First-principles data

PbxSr1−xS (x = 0.491) [Fm-3m, No. 225], random-alloy phase by r²SCAN+rVV10 → formation energy -1.59 eV/atom
Pt3In0.75Mn0.25 [Pm-3m], random alloy by r²SCAN → formation energy -0.44 eV/atom
HfSe3 [P21/m, No. 11] by r²SCAN+rVV10 → formation energy -1.17 eV/atom
Sn0.857W0.143S2 [P-3m1], random alloy by r²SCAN+rVV10 → formation energy -0.52 eV/atom
orthorhombic YF3 by r²SCAN → formation energy -4.49 eV/atom [observed: formation enthalpy -1718.8 kJ/mol (298 K)]
Sc(NixPd1−x)2Sn (x = 0.75) [Fm-3m, No. 225], random-alloy phase by r²SCAN → formation energy -0.61 eV/atom
Hf(Si1−xGex)2 (x = 0.25) [Cmcm, No. 63], random-alloy phase by r²SCAN → formation energy -0.53 eV/atom
ZrP2 [Pnma, No. 62] by r²SCAN → formation energy -1.08 eV/atom
PtTiTe2 [P21/c, No. 14] by r²SCAN+rVV10 → formation energy -0.70 eV/atom
PdPtSe4 [P2/m, No. 10] by r²SCAN+rVV10 → formation energy -0.38 eV/atom
NixCa1−xNb2O6 (x = 0.917) [Pbcn, No. 60], random-alloy phase by r²SCAN+U → formation energy -2.69 eV/atom
ThNi2B2C [I4/mmm] by r²SCAN → formation energy -0.51 eV/atom
ZnAl2O4 spinel by r²SCAN → formation energy -2.90 eV/atom [observed: formation enthalpy -2067 kJ/mol (cubic)]
FexY1−xPd3 (x = 0.25) [Pm-3m, No. 221], random-alloy phase by r²SCAN → formation energy -0.68 eV/atom
Na2SnBr6 [P-31m, No. 162] by r²SCAN+rVV10 → formation energy -1.22 eV/atom
CaMn2As2 [P-3m1, No. 164] by r²SCAN → formation energy -0.92 eV/atom
PbxGe1−xTe (x = 0.257) [Fm-3m, No. 225], random-alloy phase by r²SCAN+rVV10 (remark: The cell didn't keep the structure that is given, since the atoms of one kind of site moved 0.17 Å together, so its values are those of a distorted form) → formation energy -0.13 eV/atom
Ag4HgSi2S7 [Cc, No. 9] by r²SCAN → formation energy -0.44 eV/atom
SnF4 [I4/mmm, No. 139] by r²SCAN+rVV10 → formation energy -2.67 eV/atom [observed: formation enthalpy -1171 kJ/mol, or -2.428 eV/atom]
Ta2.5Nb2.5Si3 [I4/mcm, No. 140], random-alloy phase by r²SCAN → formation energy -0.70 eV/atom
GeTe [Pnma, No. 62] by r²SCAN+rVV10 → formation energy -0.01 eV/atom [observed: GeTe (R3m): formation enthalpy -49.5 kJ/mol (powder, 298 K)]
Y2PtS [Cmcm, No. 63] by r²SCAN → formation energy -1.80 eV/atom
Ba2VSi2O8 [P4bm, No. 100] by r²SCAN+U → formation energy -3.17 eV/atom
LaSb1−xPx (x = 0.244) [Fm-3m, No. 225], random-alloy phase by r²SCAN+rVV10 → formation energy -1.56 eV/atom
ZrxSn1−xO2 (x = 0.75) [P21/c, No. 14], random-alloy phase by r²SCAN → formation energy -3.23 eV/atom
Ir4ZnB3 [Pmmm, No. 47] by r²SCAN → formation energy -0.30 eV/atom
HgxMg1−xS (x = 0.745) [F-43m, No. 216], random-alloy phase by r²SCAN+rVV10 → formation energy -0.56 eV/atom
W3MoS8 [P-6m2] by r²SCAN+rVV10 → formation energy -0.94 eV/atom
CoxRu1−xGa (x = 0.733) [Pm-3m, No. 221], random-alloy phase by r²SCAN → formation energy -0.22 eV/atom
Li3Sb2(PO4)3 [P21/c] by r²SCAN → formation energy -2.20 eV/atom
GdCo2Ge2 [I4/mmm, No. 139] by r²SCAN → formation energy -0.52 eV/atom
CuPS3 [R-3, No. 148] by r²SCAN+rVV10 → formation energy -0.24 eV/atom